Calculations on BaCO3 (R3m) with r2SCAN yield an average volume per atom of 15.0 Å³ per atom. When BaCO3 (Pnma) is measured, the volume is 15.19 Å³/atom (diffraction).

Calculations on Ca2SiB2O7 (P-421m) with r2SCAN yield an average volume per atom of 10.1 Å³ per atom. As measured, Ca2SiB2O7 (P-421m) has a volume of 10.19 Å³/atom (diffraction).

With HSE06, we obtain for Ca3BN3 (P4/mmm) an average volume per atom of 14.7 Å³ per atom. In the lab, Ca3BN3 (P4/mmm) shows a volume of 14.78 Å³/atom (diffraction).

Calculations on InWO4 (P-1) with r2SCAN+rVV10 yield an average volume per atom of 11.8 Å³ per atom.

Calculations on B2Ir2La3N3 (#139) with PBEsol yield an average volume per atom of 14.8 Å³ per atom.

Calculations on BLaNNi (#129) with r2SCAN yield an average volume per atom of 13.0 Å³ per atom. Experimentally, BLaNNi (P4/nmm) has a volume of 13.29 Å³/atom (diffraction).

Calculations on L12 InLa3 (#221) with r2SCAN yield an average volume per atom of 32.8 Å³ per atom. When InLa3 (Pm-3m) is measured, the volume is 32.88 Å³/atom (diffraction).

Calculations on Cu10Hg3Zn2Sn5S20 (C2) with HSE06 yield an average volume per atom of 21.0 Å³ per atom.

With r2SCAN, we obtain for intermetallic LiCo2Ga (#139) an average volume per atom of 11.7 Å³ per atom.

Calculations on ZrGe (Pnma) with r2SCAN+rVV10 yield an average volume per atom of 18.6 Å³ per atom.

Calculations on ilmenite NaSbO3 (R-3) with r2SCAN+rVV10 yield an average volume per atom of 12.8 Å³ per atom. Experimentally, it has a volume of 12.92 Å³/atom (diffraction).

With HSE06, we obtain for ordered Cd0.25Zn0.75Se (#215) an average volume per atom of 24.5 Å³ per atom.

Calculations on defect chalcopyrite Al2CdSe4 with r2SCAN yield an average volume per atom of 26.1 Å³ per atom. Experiment gives it a volume of 25.20 Å³/atom (diffraction).

Calculations on AgHg7Cd24Se32 (P-43m) with r2SCAN+rVV10 yield an average volume per atom of 28.4 Å³ per atom.

Calculations on NdP3O9 (C2221) with HSE06 yield an average volume per atom of 13.6 Å³ per atom. When it is measured, the volume is 13.35 Å³/atom (diffraction).

With r2SCAN, we obtain for the bismuth scandium oxide BiScO4 (#13) an average volume per atom of 12.6 Å³ per atom.

With r2SCAN, we obtain for ordered Sr0.8Ca0.2O (#87) an average volume per atom of 16.5 Å³ per atom.

With HSE06+D3, we obtain for BrF47Mo8 (#107) an average volume per atom of 18.5 Å³ per atom.

Calculations on Cu4FeGe2S7 (#5) with r2SCAN yield an average volume per atom of 18.3 Å³ per atom.

With r2SCAN, we obtain for CuFS (#2) an average volume per atom of 14.1 Å³ per atom.

With r2SCAN, we obtain for MnSi35C36 (P3m1) an average volume per atom of 10.4 Å³ per atom.

Calculations on Nb16V15TeO80 (Cm) with PBEsol yield an average volume per atom of 16.5 Å³ per atom.

With HSE06, we obtain for the cesium magnesium tin phosphide Cs2Mg3SnP4 (#8) an average volume per atom of 28.0 Å³ per atom.

Calculations on pyrite-type MgTe2 with HSE06 yield an average volume per atom of 29.3 Å³ per atom. In the lab, it shows a volume of 28.89 Å³/atom (diffraction).